DFT results

Crystal, Symmetry, Case, Functional, Remark, Result, measured
intermetallic CoAg3Cu2, "C2/m, No. 12", "(100) slab, 12.3 Å film", DFT (PBEsol), -, net spin moment 0.25 μB per atom, -
HgSr2AsSb, "Cmc21, No. 36", "(100) slab, 6.9 Å film", DFT (r2SCAN), -, surface energy 0.65 J m⁻², -
yttrium gallium sulfide (Y3GaS6), "Cmc21, No. 36", -, hybrid DFT (HSE06), -, E_form -1.95 eV/atom, -
Al5InAs5Sb, "Pm, No. 6", -, DFT (LDA), -, calculated maximum bandgap in the neighbourhood of the Fermi energy 0.671 eV; calculated energy of the lowest unoccupied state relative to the highest occupied state 0.671 eV, -
BiPO4, "Cmcm, No. 63", -, hybrid DFT (HSE06), -, calculated VBM–CBM gap 5.23 eV, "BiPO4 (P21/c): band gap = 4.49 eV (powder, diffuse reflectance)"
magnesium rhodium zinc germanide (MgRh4Zn2Ge), "P4/mmm, No. 123", -, r2SCAN+D3(BJ), -, DOS within ~0.4 eV of E_F 0.304 states/eV per atom, -
rubidium sodium zinc sulfide (RbNaZnS2), "C2/c, No. 15", -, DFT (LDA), doubtful: it includes the strain energy of another functional's geometry, E_form -1.11 eV/atom, -
In3AlN3P, Cm, "(010) surface, 10.7 Å film", HLE16, -, electron affinity χ 4.62 eV, -
Cu3Au-type Cu3Pd, -, "Sb at the Pd position, 1 in 8", DFT (r2SCAN), -, substitutional energy 0.58 eV, -
strontium cobalt silicide (SrCoSi), "P4/nmm, No. 129", "neutral interstitial N atom, 24-atom cell, from the pure elements", hybrid DFT (HSE06), doubtful: it includes the strain energy of another functional's geometry, E_f -1.24 eV, -
vanadium tin platinum sulfide (VSn2PtS8), "Cm, No. 8", "atomically thin sheet, 1 layer", r2SCAN+D3(BJ), -, largest local magnetic moment (spin contribution) 1.147 Bohr magnetons, -
intermetallic BaCuZn2, "R-3m, No. 166", "(11-20) slab, 4.3 Å film", DFT (r2SCAN), -, DOS within ~0.2 eV of E_F 0.738 states/eV per atom, -
CoSrSeO6, "P312, No. 149", -, PBEsol+DMFT, -, largest persistent d-electron local moment in the paramagnet 0.977 Bohr magnetons; maximum equal-time d-shell moment 1.537 Bohr magnetons, -
tantalum tungsten vanadium sulfide (TaWV2S8), "Pmm2, No. 25", -, vdW-DF2, -, DOS within ~0.4 eV of E_F 0.460 states/eV per atom; spin polarization around the Fermi energy -9.39 %; largest local magnetic moment (spin contribution) 1.140 Bohr magnetons, -
intermetallic CoNi2AgAl4, "P4/mmm, No. 123", "neutral vacant Ag site, 32-atom cell, from the pure elements", DFT (PBEsol), -, E_f 0.24 eV, -
Cd4Rb4O2Se3S, "P1, No. 1", -, hybrid DFT (HSE06), -, "energy of mixing ΔE_mix (reference states: Rb2Cd2OSe2 and Rb2Cd2OS2, both in space group C2/m) 1.395 meV per atom", -
Tl2MgSiSe4, "I-42m, No. 121", "(100) slab, 11.9 Å film", PET-MAD-S 1.6 (machine-learned potential), -, surface energy 0.21 J m⁻², -
intermetallic Ti2TaAl9, "C2/m, No. 12", "(100) slab, 13.7 Å film", DFT (PBEsol), -, E_vac − E_F 4.33 eV, -
platinum indium fluoride (PtInF6), "P-1, No. 2", "neutral vacant Pt site, 32-atom cell", DFT (PBEsol), -, DOS within ~0.4 eV of E_F 0.009 states/eV per atom, -
Bi, P63/mmc, -, DFT (PBEsol), doubtful, DOS within ~0.2 eV of E_F 0.427 states/eV per atom; average electron speed at the Fermi level 3.046 10⁵ m/s, -
ZrAg2Sr2Se2S3, "C2/m, No. 12", -, SevenNet-0+D3(BJ) (machine-learned potential), -, V/N 22.9 Å³/atom, -
Ca3Cu8Ga3, P-1, "neutral Cu-on-Ga antisite (4-fold site), 28-atom cell", r2SCAN+rVV10, -, DOS within ~0.4 eV of E_F 0.386 states/eV per atom, -
intermetallic MoAl2, "Cmcm, No. 63", "(001) slab, 11.0 Å film", HISS, -, DOS within ~0.2 eV of E_F 0.342 states/eV per atom, -
CoS2Cl2, "C2/m, No. 12", "(001) slab, 13.9 Å film", DFT (PBEsol), -, surface energy 0.37 J m⁻², -